Computed values

At the DFT-r2SCAN level, NaPdH (Cmcm) shows an atomic volume of 13.7 Å³/atom.
At the DFT-r2SCAN level, NaTl(BH4)2 (R-3m) shows an atomic volume of 11.1 Å³/atom.
At the DFT-r2SCAN level, RaBaCu4As4 (Cmmm) shows an atomic volume of 21.5 Å³/atom.
In experiments on LiAuS (Fddd), the volume is 18.69 Å³/atom (153 K, diffraction). At the r²SCAN+D4 level, LiAuS (Fddd) shows an atomic volume of 18.7 Å³/atom.
According to r²SCAN+rVV10, Li4AgCl5 (I4/mmm) has an atomic volume of 17.8 Å³/atom.
According to DFT-PBE, Ac2Cu (I4/mmm) has an atomic volume of 33.6 Å³/atom.
At the DFT-r2SCAN level, Mn2SnS4 (Cmmm) shows an atomic volume of 20.1 Å³/atom.
According to DFT-r2SCAN, SrCo2PtO6 (Cmmm) has an atomic volume of 10.6 Å³/atom.
At the DFT-r2SCAN level, Ga2GeS5 (Imm2) shows an atomic volume of 22.5 Å³/atom.
At the r²SCAN+rVV10 level, Zr(SCN)2S (C2/m) shows an atomic volume of 21.5 Å³/atom.
At the DFT-r2SCAN level, LaNiSbH2 (P63/mmc) shows an atomic volume of 14.7 Å³/atom.
At the DFT-r2SCAN level, RbYO2 (R-3m) shows an atomic volume of 17.1 Å³/atom.